First-principles data

Compound	Symmetry	System	Functional	Remark	Result	expt.
Cu3Co2GaO6	P63/mcm	-	r2SCAN+U	-	atomic volume 10.2 Å³ per atom	-
MgI2	P42/mnm, No. 136	-	HSE06	-	ΔHf -1.13 eV/atom	MgI2 (P-3m1): formation enthalpy = -364 kJ/mol (298 K)
Sr2RuC18H18Br6	P-3, No. 147	-	r2SCAN+rVV10	-	shear elastic modulus 30 GPa; modulus of elasticity in tension 73 GPa	-
Tm2ZrO5	C2/m	-	r2SCAN0	-	ΔHf -3.92 eV/atom	-
O3-LiCoO2	-	temperature: 300, grain: 20	r2SCAN+U	-	lattice thermal conductivity along the most conductive direction at 300 K (BTE, r2SCAN+U) 41.18 W/m-K; orientation-averaged κph at 300 K with all elements monoisotopic (Boltzmann transport, r2SCAN with a Hubbard U correction) 30.71 W/m-K; four-phonon scattering fraction for heat-carrying modes at 300 K from the Boltzmann transport equation with r2SCAN+U 15.0 %; phonon mean free path at 50% cumulative lattice thermal conductivity at 300 K (BTE, r2SCAN+U) 29.5 nm; lattice thermal conductivity along the a axis at 300 K from the Boltzmann transport equation with r2SCAN+U 41.18 W/m-K; b-axis κL at 300 K from the phonon BTE with r2SCAN+U 41.18 W/m-K	thermal conductivity = 4 W/(m K) (polycrystal, 280 K, steady-state)
In5Ta5O4(CN2)F20	Cm, No. 8	-	HSE06	-	atomic volume 21.3 Å³ per atom	-
Cs2HgCd4SnSe8	C2/c, No. 15	-	r2SCAN+rVV10	-	B0 30 GPa	-
LiPd2Ga	P4/mmm, No. 123	(001) surface plane	r2SCAN	-	surface formation energy 1.44 J m⁻²	-
PtSnS	Pca21	-	r2SCAN+rVV10	-	B0 132 GPa	-
Ca2ZrTiSi2O10	P-1	-	PBE0	-	atomic volume 12.1 Å³ per atom	-
MoTeSe	R3m, No. 160	-	HSE06	-	theoretical bandgap energy 1.17 eV	-
Ca3PdO4	Cmce, No. 64	-	r2SCAN+rVV10	-	calculated density 4.63 g/cm^3; cohesive energy Ec 5.40 eV/atom	-
Bi2O3	R-3c, No. 167	-	r2SCAN	-	electronic contribution to the dielectric constant from r2SCAN 6.20	-
berlinite (AlPO4)	P3121, No. 152	(01-11) surface plane	r2SCAN	-	surface formation energy 1.20 J m⁻²	-
α-GeTe	-	temperature: 300	r2SCAN+rVV10	-	lattice thermal conductivity along the most conductive direction at 300 K (BTE, r2SCAN) 4.57 W/m-K; isotopically pure average lattice thermal conductivity at 300 K (r2SCAN, BTE) 4.05 W/m-K; Γ_4ph/Γ_total of heat-carrying phonons at 300 K (r2SCAN, BTE) 15.1 %; phonon MFP at 50% of cumulative κL at 300 K from the Boltzmann transport equation with r2SCAN 13.6 nm; κL along a at 300 K (BTE, r2SCAN) 4.57 W/m-K; κph(300 K) parallel to b from the Peierls–Boltzmann equation at the r²SCAN level 4.57 W/m-K	thermal conductivity = 8 W/(m K) (rhombohedral, 300 K, total, p-type with high carrier concentration)
HgTi2O5	P-1	-	r2SCANh	-	theoretical bandgap energy 4.36 eV	-
InSbS	C2/m, No. 12	-	perturbation theory (r2SCAN)	-	ε∞ used in AMSET 8.2	-
BeSiO3	C222	-	DD-RSH-CAM	-	theoretical bandgap energy 10.15 eV	-
ZrRuTe	F-43m	carriers: holes, per-atom: 0.1	r2SCAN	-	r2SCAN superconducting transition temperature at a doping of 0.1 holes per atom 0.8 K; Tc (anisotropic, r2SCAN, 0.1 holes/atom) 0.9 K; EPC constant λ at a p-type doping level of 0.1 holes/atom (r2SCAN) 0.39; logarithmic average phonon frequency ω_log at 0.1 holes per atom in r2SCAN 19.5 meV	-
CaPtO3	Cmcm, No. 63	-	DD-RSH-CAM with spin-orbit coupling	-	theoretical DD-RSH-CAM direct–fundamental gap difference Eg,dir − Eg 0.07 eV	-
K3TaSeS3	R3c, No. 161	-	r2SCAN+rVV10	-	theoretical smallest direct gap 2.84 eV	-
CsPbF3	P4mm, No. 99	-	r2SCAN+rVV10	-	theoretical smallest direct gap 3.72 eV	-
Cu2O3	Fdd2, No. 43	(001) surface plane	r2SCAN	may be polar	surface formation energy 0.92 J m⁻²	-
Cs2MgGeTe4	Fddd, No. 70	-	r2SCAN+rVV10	-	shear elastic modulus 6 GPa; modulus of elasticity in tension 16 GPa	-
CsCu3O2	P-3m1, No. 164	-	r2SCAN	-	atomic volume 21.0 Å³ per atom	volume = 21.65 Å³/atom (diffraction)
GdMgRuB6	Pbam, No. 55	temperature: 300	Boltzmann equation in r2SCAN	-	r2SCAN BTE mode-averaged phonon linewidth normalized by frequency at 300 K 0.38 %; coherence fraction κC/(κP + κC) at 300 K from r2SCAN BTE calculations 1.22 %	-
ThBeAs2	P21/c, No. 14	-	r2SCAN	-	net magnetization 0.00 Bohr magnetons per atom	-
WO3	I-43m, No. 217	-	r2SCAN	-	net magnetization 0.00 Bohr magnetons per atom	-
ThSn3N	P4/nmm, No. 129	-	r2SCAN+rVV10	-	net magnetization 0.00 Bohr magnetons per atom	-
chalcopyrite LiInTe2	I-42d	-	HSE06	-	theoretical bandgap energy 2.29 eV	band gap = 1.46 eV (chalcopyrite)
CoNi2Si6	C2/c, No. 15	(13-1) surface plane, no spin	PBEsol	-	surface formation energy 1.42 J m⁻²	-
Hg2Ni3O8	C2/m, No. 12	-	r2SCAN+U	-	shear elastic modulus 47 GPa; modulus of elasticity in tension 129 GPa	-